{"compound": "OZr2", "space_group": "Pnnm", "method": "DFT-HSE06", "bulk modulus K [GPa]": 172}
{"compound": "AgY3Zn2", "space_group": "P4/mmm", "method": "PET-OMat-S (machine-learned potential)", "ΔE_f [eV/atom]": -0.37}
{"compound": "ordered Hf0.5Zr1.5N", "space_group": "Cmmm", "system": "Sn_Hf, 1/4 substitution", "method": "DFT-r2SCAN", "substitutional energy [eV]": 3.00}
{"compound": "RbKMg6Cd2P6", "space_group": "Fmm2", "method": "PET-MAD-S 1.6+D3(BJ) (machine-learned potential)", "shear sound speed (polycrystalline) [km/s]": 2.521, "Θ_D (elastic) [K]": 291.0}
{"compound": "F4O2Rb2Te", "space_group": "I4/m", "system": "Sr_Rb, 1/8 substitution", "method": "r²SCAN+D3(BJ)-ATM", "substitutional energy [eV]": -1.18}
{"compound": "Ag2GaBS4", "space_group": "I-4", "method": "r²SCAN+rVV10", "ΔE_f [eV/atom]": -0.54}
{"compound": "AgLaOSe", "space_group": "P4/nmm", "method": "r²SCAN+D4", "harmonic average of the effective mass of holes over crystal directions [m_0]": 0.529}
{"compound": "BaZnIn", "space_group": "C2/m", "system": "(010) surface, 7.5 Å film", "method": "DFT-HSE06", "electronic DOS in a window of about ±0.2 eV centered on the Fermi energy [states/eV per atom]": 0.594}
{"compound": "Al5NiTi", "space_group": "R3m", "system": "Zr_Ti, 1/4 substitution", "method": "DFT-HSE06", "remark": "doubtful: it includes the strain energy of another functional's geometry", "substitutional energy [eV]": 0.33}
{"compound": "CuInHf2O6", "space_group": "R3", "system": "neutral In-on-Hf antisite (site 1 of 2), 40-atom cell, from the pure elements", "method": "r²SCAN+rVV10", "remark": "doubtful: it includes the strain energy of another functional's geometry", "ΔE_f [eV]": 5.65}
{"compound": "BaIrZr", "space_group": "P4/nmm", "system": "(1 0 0) surface, 7.0 Å slab", "method": "DFT-r2SCAN", "electronic DOS in a window of about ±0.2 eV centered on the Fermi energy [states/eV per atom]": 1.488}
{"compound": "Mg2Rh3Ge2", "space_group": "R-3m", "system": "(10-11) surface, 7.2 Å film", "method": "PET-MAD-S 1.6 (machine-learned potential)", "surface energy σ [J m⁻²]": 1.60}
{"compound": "AsBaMn2P", "space_group": "I4mm", "system": "(1 0 0) surface, 3.8 Å slab", "method": "optB88-vdW", "work function [eV]": 3.87}
{"compound": "BaBiHMg", "space_group": "P3m1", "system": "neutral Vac_H, 32 atoms per supercell", "method": "DFT-PBEsol", "calculated largest gap near E_F [eV]": 0.878, "calculated ε(lowest unoccupied) − ε(highest occupied) [eV]": 0.198}
{"compound": "W2Rh9Zn", "space_group": "P4/mmm", "system": "In substituting for Zn, 1 in 4", "method": "DFT-PBEsol", "electronic DOS in a window of about ±0.4 eV centered on the Fermi energy [states/eV per atom]": 0.744}
{"compound": "CoFe4Ge2", "space_group": "R-3m", "method": "HSEsol", "electronic DOS in a window of about ±0.4 eV centered on the Fermi energy [states/eV per atom]": 0.302, "spin polarization around the Fermi energy [%]": -35.69, "maximum atom-resolved spin moment [μB]": 2.986}
{"compound": "Ga2SrZn", "space_group": "Cmcm", "method": "DFT-PBEsol", "Θ_D (elastic) [K]": 259.7}
{"compound": "CdGeS4Tl2", "space_group": "I-42m", "system": "(1 0 0) surface, 7.7 Å slab", "method": "DFT-PBEsol", "CBM depth below vacuum [eV]": 4.79}
{"compound": "SrLaCo", "space_group": "Cmcm", "method": "DFT-PBEsol", "electronic DOS in a window of about ±0.2 eV centered on the Fermi energy [states/eV per atom]": 0.976}
{"compound": "delafossite copper gallium oxide", "method": "TASK", "calculated largest gap near E_F [eV]": 1.693, "calculated ε(lowest unoccupied) − ε(highest occupied) [eV]": 1.693, "experiment": "band gap 2.55 eV (powder, optical absorption)"}
{"compound": "Ag2Cu4In3PdSn2", "space_group": "Pm", "method": "DFT-HSE06", "electronic DOS in a window of about ±0.4 eV centered on the Fermi energy [states/eV per atom]": 0.305}
{"compound": "AlB2 (aluminum diboride)", "space_group": "P6/mmm", "system": "(11-20) surface, 6.0 Å slab", "method": "vdW-DF3-opt2", "work function [eV]": 4.91}
{"compound": "CuGaRhTa", "space_group": "F-43m", "method": "WC", "calculated ε(lowest unoccupied) − ε(highest occupied) [eV]": 0.055}
{"compound": "AsPdS", "space_group": "P2_13", "system": "(0 0 1) surface, 5.9 Å slab", "method": "WC", "calculated E_gap [eV]": 0.00}
{"compound": "Al2Ni2Zn", "space_group": "P-3m1", "system": "(0001) surface, 14.6 Å slab", "method": "DFT-HSE06", "work function [eV]": 4.27}
{"compound": "AgLa5Pb3", "space_group": "P6_3/mcm", "system": "Ca_La (14-fold site), 1/20 substitution", "method": "DFT-r2SCAN", "a-axis length [Å]": 9.814, "c [Å]": 7.023, "average of the 14 shortest interatomic distances from the doping site [Å]": 3.737, "change in cell volume per atom [%]": -0.270}
{"compound": "NiAs-type IrSb", "system": "(11-20) surface, 12.0 Å slab", "method": "DFT-r2SCAN", "surface energy σ [J m⁻²]": 1.11}
{"compound": "HfTa5W6", "space_group": "C2/m", "system": "neutral Ta vacancy (site 2 of 3), 24-atom cell", "method": "DFT-PBEsol", "electronic DOS in a window of about ±0.4 eV centered on the Fermi energy [states/eV per atom]": 0.925}
{"compound": "Ni2SiO4 (nickel orthosilicate)", "space_group": "Fd-3m", "system": "Cd_Ni, 1/8 substitution", "method": "AM05+U", "total magnetization of the cell [μB]": 14, "maximum atom-resolved spin moment [μB]": 1.774}
{"compound": "MgHgTe2", "space_group": "Pmn21", "method": "AM05", "ΔE_f [eV/atom]": -0.50}
{"compound": "Co2RhSc3", "space_group": "P4/mmm", "system": "(1 0 1) surface, 11.8 Å slab", "method": "DFT-HSE06", "spin polarization around the Fermi energy [%]": 27.52, "maximum atom-resolved spin moment [μB]": 1.626}
{"compound": "BPd3", "space_group": "Pnma", "system": "Cu_Pd (13-fold site), 1/24 substitution", "method": "DFT-PBEsol", "electronic DOS in a window of about ±0.4 eV centered on the Fermi energy [states/eV per atom]": 0.383}